AgAlO2 in P63/mmc, +4.5% shear strain between [0001] and [11-20] by PBEsol+D3(BJ) (remark: doubtful) -> hole conductivity effective mass (directional harmonic mean) 5.834 m₀
SiMnSe4 in C2/m by hybrid DFT (HSE06) -> calculated band gap Eg 0.00 eV
ScSeF in Pmmn by r2SCAN+D3(BJ) -> calculated band gap Eg 1.23 eV
FrKMnF5 in Pmmm by hybrid DFT (HSE06) -> formation enthalpy -2.87 eV per atom
B3AlNP3 in Amm2 by GAM -> calculated band gap Eg 0.74 eV
Fe3Ir4Si in I4/mmm by hybrid DFT (HSE06) -> net spin moment 0.00 μB/atom
CuNCO in P21/m, -1.5% biaxial strain in the (001) plane by rev-vdW-DF2 (remark: doubtful: it relaxed to a cell whose proportions differ from the given one's by over 8%) -> cell volume per atom 13.6 Å³/atom
Ti2VS4Te2 in P3m1 by rev-vdW-DF2 -> calculated band gap Eg 0.00 eV
Au4Li4Ge in I4/mmm by DFT (r2SCAN) -> cell volume per atom 16.3 Å³/atom
Ga5Al3TeSe7 in P3m1, at 1.5 GPa by rev-vdW-DF2 -> hole conductivity effective mass (directional harmonic mean) 0.270 m₀
Ca2ScNbO6 in Fm-3m by hybrid DFT (HSE06) -> crystal density 4.079 g/cc, avg. NN distance rNN 2.137 Å, a-axis length 7.996 Å, mean bond length between the Ca site and its 12 nearest neighbours 2.828 Å
Cr in Im-3m by r2SCAN-L -> calculated band gap Eg 0.00 eV [experiment: band gap 0 eV (bcc, a metal, no gap)]
C6H6IP in P21/m, at 2 GPa by r2SCAN+D3(BJ)-ATM -> CBM effective mass 1.04 m₀
Nb6W5Ni in Immm by DFT (PBEsol) -> cell volume per atom 16.2 Å³/atom
C6H5FN2 in P-1 by DFT (LDA) (remark: doubtful: it includes the strain energy of another functional's geometry) -> formation enthalpy -0.25 eV per atom
C5H12Cl2N4OZn in P-1, at 3 GPa by rVV10 (remark: doubtful: two programs disagree under rVV10) -> hole conductivity effective mass (directional harmonic mean) 3.910 m₀
RbKS5 in Cm by DFT (r2SCAN) -> static dielectric constant κ 5.7
Fe6InSb in P4/mmm, +1.2% biaxial strain in the (001) plane by PET-OMat-S (machine-learned potential) -> total energy per atom referenced to zero strain 1.647 meV/atom, mean in-plane stress (negative in compression) 1.518 GPa
LiTiPb2O6 in R3, -3% uniaxial strain along [1-100] by BLYP -> DOS near EF (about ±0.2 eV) 0.295 states/eV per atom
Nb2C in Pnnm by r2SCAN-L -> DOS near EF (about ±0.2 eV) 0.427 states/eV per atom
FeNi in Pm-3m by WC -> net spin moment 1.73 μB/atom [experiment: Fe0.5Ni0.5 (alloy, Fm-3m): saturation moment per atom 1.69 μB (experimental value quoted from Swartzendruber et al.)]
Mg6SnO8 in Fm-3m, +1.5% biaxial strain in the (001) plane, other dimensions held by MACE-MPA-0 (machine-learned potential) -> total energy per atom referenced to zero strain 4.200 meV/atom, mean in-plane stress (negative in compression) 3.962 GPa
La4In2O in I4/mmm by DFT (PBEsol) -> formation enthalpy -1.09 eV per atom
ordered Ge1.5Si1.5C in Pm, +0.5% biaxial strain in the (001) plane by DFT (r2SCAN) -> cell volume per atom 16.3 Å³/atom
La2Cr2CSi2 in I4/mmm, at 2 GPa by DFT (r2SCAN) -> cell volume per atom 18.0 Å³/atom
Mn4P3 in C2/m by DFT (r2SCAN) -> cell volume per atom 13.2 Å³/atom
Hf2CS MAX phase by DFT (PBEsol) -> calculated band gap Eg 0.00 eV
Mo4Ru5Al in P4/mmm by DFT (r2SCAN) -> DOS near EF (about ±0.2 eV) 0.921 states/eV per atom
RbRuS2 in C2/c, at 6 GPa by LAK (remark: doubtful: the average over energy may be far from the value at the Fermi level itself, and can even change the other way) -> DOS near EF (about ±0.2 eV) 0.598 states/eV per atom
Sn2VTe4 in P-1 by hybrid DFT (HSE06) -> calculated band gap Eg 0.00 eV
Sc4ZrCd5 in P4/mmm by DFT (PBEsol) -> calculated band gap Eg 0.00 eV
MnCoAl2 in P4/mmm by DFT (r2SCAN) (remark: doubtful) -> orbital magnetic moment μL of the most magnetic species 0.011 Bohr magnetons